r2SCAN meta-GGA predicts that trigonal HgZnSSe (P3m1) has a lattice parameter a of 4.086 angstrom, a c-axis lattice parameter of 6.738 angstrom, a volumetric mass density of 6.426 g/cm³, a ⟨d_NN⟩ of 2.421 angstrom and a minimum nearest-neighbour distance of 2.320 angstrom.
DFT (PBEsol) gives diamond cubic Si (Fd-3m) a lattice parameter a of 5.435 angstrom. Measurements on it find a = 5.43 Å (face-centred cubic).
DFT (PBE) predicts that In2Al3As5 (C2) has a lattice parameter a of 13.17 angstrom, a unit-cell edge length b of 5.905 angstrom and a c-axis lattice parameter of 9.313 angstrom.
DFT (PBEsol) gives orthorhombic LiMgVO4 (Cmcm) a lattice parameter a of 5.613 angstrom, a unit-cell edge length b of 8.572 angstrom and a c-axis lattice parameter of 6.225 angstrom. In experiments on LiMgVO4 (Cmcm), a = 5.628, b = 8.612, c = 6.238 Å (293 K, diffraction, on the paper's own axes).